Task: estimate the r²SCAN result for Cu5S (copper sulfide) (C2/m).
Answer: θ_D from elastic constants 272.5 K

Task: estimate the HSE06+D3(BJ) result for Se2Br (C2/m) (on the lattice of Se2Cl).
Answer: calculated band gap E_g 1.15 eV

Q: What does r²SCAN give for MnAuLi (I4mm) (spins up-up-down)?
A: The magnetization M is 0.45 μB per atom.

Q: What does r²SCAN give for In3Al2BP6 (P3m1)?
A: The V/N is 21.6 Å³ per atom.

Task: estimate the PET-OMat-S (machine-learned potential) result for intermetallic Cu2NiSn3 (Cmmm).
Answer: V/N 18.8 Å³ per atom

Q: What does v2-sregTM give for CuGaSnSe4 (copper gallium tin selenide) (I-4) (+2% (001) biaxial strain)?
A: The calculated E_g^dir is 0.862 eV.

Q: What does LDA (VWN) give for ordered Na0.5Rb0.5LaO2 (P-6m2)?
A: The calculated E_g^dir is 3.736 eV.

Q: What does PBEsol give for Sr2In6Si (strontium indium silicide) (P-3m1)?
A: The lowest zone-centre optic mode frequency (negative when imaginary) is 31.84 cm^-1.

Q: What does LDA give for intermetallic Pt3CuZn4 (Cmcm) (remark: doubtful: it includes the strain energy of another functional's geometry)?
A: The E_form is -0.53 eV atom⁻¹.

Task: estimate the rVV10 result for AgCuPdSn (Pmmm).
Answer: V/N 17.1 Å³ per atom

Task: estimate the HSE06 result for Co4CuSe8 (F-43m) (+1% biaxial strain in the (111) plane).
Answer: calculated band gap E_g 0.00 eV

Q: What does PBEsol give for UWN4 (uranium tungsten nitride) (P4/mmm) (+1.5% (001) biaxial strain)?
A: The calculated band gap E_g is 0.00 eV.

Task: estimate the r²SCAN result for 15R-silicon carbide (shear strain of +1.5% between the [11-20] and [1-100] directions).
Answer: harmonic mean of the directional hole effective masses 0.682 mₑ, total energy per atom referenced to zero strain 1.516 meV atom⁻¹ and shearing stress (τ) 3.136 GPa
When unstrained SiC (alpha, wurtzite, P63mc) is measured, the hole mass is 1 m_e (300 K).

Task: estimate the vdW-DF2 result for intermetallic Mn3Ir (I4/mmm).
Answer: magnetization M 0.33 μB per atom

Task: estimate the SevenNet-0+D3(BJ) (machine-learned potential) result for CuAgBiO3 (Pc).
Answer: incompressibility 81 GPa

Q: What does DD-RSH-CAM give for Gd2CN2O2 (P-3m1) (-0.75% (0001) biaxial strain)?
A: The maximum local spin moment is 6.978 μ_B.

Task: estimate the PBEsol result for Zr3InN (zirconium indium nitride) (Pm-3m) (-1% strain applied along the [001] axis).
Answer: calculated band gap E_g 0.00 eV

Task: estimate the SevenNet-0+D3(BJ) (machine-learned potential) result for InNbO4 (C2/c).
Answer: V/N 12.1 Å³ per atom
When InNbO4 (P2/c) is measured, the volume is 11.96 Å³/atom (diffraction).

Task: estimate the PBEsol result for intermetallic Sc6IrCo (I4/mmm).
Answer: magnetization M 0.23 μB per atom

Task: estimate the HSE06 result for intermetallic MnFe8Pt3Pd4 (P4mm) (fixed MnFe8Co3Pd4 cell).
Answer: magnetization M 2.02 μB per atom

Task: estimate the PBEsol result for intermetallic Fe6Pt5Ni (Immm) (+2% (100) biaxial strain).
Answer: lattice parameter a 3.652 Å, unit-cell edge length b 7.566 Å, c 11.47 Å, calculated density 14.35 g/cc, average distance from each atom to its closest neighbor 2.612 Å and minimum distance from Pt to its nearest neighbors 2.579 Å

Task: estimate the HSE06 result for W2N3Br3 (Pm) (remark: doubtful: it includes the strain energy of another functional's geometry).
Answer: E_form -0.06 eV atom⁻¹

Q: What does SCAN+rVV10 give for intermetallic Ta2Nb9 (C2/m)?
A: The DOS near E_F (about ±0.4 eV) is 1.382 states/eV per atom.

Task: estimate the PBEsol result for intermetallic U2Rh2Sn (P4/mbm) (+1.5% (001) biaxial strain).
Answer: spin polarization around the Fermi energy 61.41 %, maximum local spin moment 1.082 μ_B, total energy per atom referenced to zero strain 3.899 meV atom⁻¹ and average in-plane stress (σ_xx + σ_yy)/2 (tensile > 0) 2.113 GPa
Measurements on unstrained U2Rh2Sn (P4/mbm) find an ordered moment of 0.53 μB (for U).